Zr2GaSi2 (zirconium gallium silicide) (C2/c) by DFT-r2SCAN => density of states within about 0.2 eV of the Fermi level 0.456 states/eV per atom
Cr2TiSiC4 (P3m1) by optPBE-vdW (remark: doubtful: the average over energy may be far from the value at the Fermi level itself, and can even change the other way) => density of states within about 0.2 eV of the Fermi level 0.388 states/eV per atom
MgYPd4 intermetallic (F-43m) by PBEsol+SOC => density of states within about 0.2 eV of the Fermi level 0.426 states/eV per atom
MoP (Fm-3m) by MS1 => density of states within about 0.2 eV of the Fermi level 1.196 states/eV per atom, mean Fermi velocity 4.016 10⁵ m/s, energy relative to the WC type structure 753.0 meV/atom
phi-AgIn2 (I4/mcm), -1.5% biaxial strain in the (110) plane by HISS => density of states within about 0.2 eV of the Fermi level 0.291 states/eV per atom, energy relative to the unstrained cell 0.710 meV/atom, mean in-plane stress, positive in tension -0.682 GPa
monoclinic tungsten diphosphide by LAK => density of states within about 0.2 eV of the Fermi level 0.263 states/eV per atom
In3NSb2 (I-4m2) by AM05 => density of states within about 0.2 eV of the Fermi level 0.286 states/eV per atom
Sc4S (scandium sulfide) (R-3m), at p = 0.5 GPa by LDA (VWN) => density of states within about 0.2 eV of the Fermi level 1.406 states/eV per atom
Mn2Ca2Ge2C (C2/m) by DFT-HSE06 => density of states within about 0.2 eV of the Fermi level 0.325 states/eV per atom, spin polarisation near the Fermi level 23.28 %, largest spin moment on one atom 3.598 μB
CdAg6Al intermetallic (P-6m2) by HISS => density of states within about 0.2 eV of the Fermi level 0.266 states/eV per atom
TaNb4Mo intermetallic (Cmmm) by DFT (LDA) => density of states within about 0.2 eV of the Fermi level 1.222 states/eV per atom
CaCdSi (calcium cadmium silicide) (P4/nmm) by DFT-HSE06 => density of states within about 0.2 eV of the Fermi level 0.143 states/eV per atom
Hf3Au intermetallic (Pm-3n) by DFT-HSE06 => density of states within about 0.2 eV of the Fermi level 0.692 states/eV per atom
CuZrP2 (P4/nmm) by DFT-r2SCAN (remark: doubtful: the average over energy may be far from the value at the Fermi level itself, and can even change the other way) => density of states within about 0.2 eV of the Fermi level 0.310 states/eV per atom
YPtAs (yttrium platinum arsenide) (P-6m2) by DFT-r2SCAN => density of states within about 0.2 eV of the Fermi level 0.361 states/eV per atom, mean Fermi velocity 5.457 10⁵ m/s, Drude plasma energy (mean over directions) 3.990 eV, Drude plasma energy (in the basal plane) 3.831 eV, Drude plasma energy (along c) 4.291 eV, resistivity times mean free path, ρλ (mean over directions) 19.91 10⁻¹⁶ Ω m²
HfIr2Ga intermetallic (I4/mmm), under biaxial strain of -2.4% in the (001) plane by TM => density of states within about 0.2 eV of the Fermi level 0.297 states/eV per atom, mean Fermi velocity 7.783 10⁵ m/s
HfTiMoAg intermetallic (P4mm) by DFT-HSE06 => density of states within about 0.2 eV of the Fermi level 0.606 states/eV per atom, mean Fermi velocity 4.601 10⁵ m/s
Ge2Te3 (R-3m) by DFT (LDA) => density of states within about 0.2 eV of the Fermi level 0.561 states/eV per atom
IrWO5 (iridium tungsten oxide) (Amm2) by DFT-r2SCAN => density of states within about 0.2 eV of the Fermi level 0.232 states/eV per atom
Ca4Mg intermetallic (I4/m) by TM => density of states within about 0.2 eV of the Fermi level 1.160 states/eV per atom
AgGa intermetallic (R-3m) by DFT-HSE06 => density of states within about 0.2 eV of the Fermi level 0.315 states/eV per atom, mean Fermi velocity 11.21 10⁵ m/s
CaAg2In intermetallic (P4/mmm) by DFT-PBEsol => density of states within about 0.2 eV of the Fermi level 0.464 states/eV per atom, shear modulus (Hill average) 21.75 GPa, Young's modulus (Hill average) 58.20 GPa, elastic constant C11 88.18 GPa, elastic constant C12 40.85 GPa, elastic constant C13 51.37 GPa
Ti2Te (P63/mmc) by DFT (LDA) => density of states within about 0.2 eV of the Fermi level 0.692 states/eV per atom
B2 YZn by DFT-PBEsol => density of states within about 0.2 eV of the Fermi level 1.160 states/eV per atom, mean Fermi velocity 2.861 10⁵ m/s, shear modulus (Hill average) 34.41 GPa, Young's modulus (Hill average) 87.91 GPa, elastic constant C11 94.87 GPa, elastic constant C12 51.28 GPa [measured: C11 94 GPa, C12 46.5 GPa (single crystal, single-crystal measurement)]
Y2ZrP3 (yttrium zirconium phosphide) (I4/mmm), under biaxial strain of +1% in the (001) plane, other dimensions fixed by r2SCAN+SOC => density of states within about 0.2 eV of the Fermi level 0.260 states/eV per atom, energy relative to the unstrained cell 3.593 meV/atom, mean in-plane stress, positive in tension 2.652 GPa
TaRu3 (P63/mmc) by HSEsol+SOC => density of states within about 0.2 eV of the Fermi level 0.738 states/eV per atom
TaW3 intermetallic (P4/nmm) by LDA+SOC => density of states within about 0.2 eV of the Fermi level 0.322 states/eV per atom
Cs2AuPbF6 (Fm-3m) by LAK => density of states within about 0.2 eV of the Fermi level 0.177 states/eV per atom
Ca3ZnAl3In2 (P-62m) by DFT-HSE06 => density of states within about 0.2 eV of the Fermi level 0.310 states/eV per atom
Sc3CoIn2 (P4/mmm) by DFT-PBEsol => density of states within about 0.2 eV of the Fermi level 0.529 states/eV per atom, spin polarisation near the Fermi level -2.66 %, largest spin moment on one atom 0.838 μB
CuRh3 intermetallic (P4/mmm) by DFT-HSE06 => density of states within about 0.2 eV of the Fermi level 0.709 states/eV per atom, mean Fermi velocity 5.039 10⁵ m/s
La2PTe (P4/mmm), at the lattice parameters of La2AsTe by DFT-r2SCAN => density of states within about 0.2 eV of the Fermi level 0.400 states/eV per atom, mean Fermi velocity 6.592 10⁵ m/s, Drude plasma energy (mean over directions) 3.963 eV, Drude plasma energy (in the basal plane) 4.010 eV, Drude plasma energy (along c) 3.866 eV, resistivity times mean free path, ρλ (mean over directions) 21.93 10⁻¹⁶ Ω m²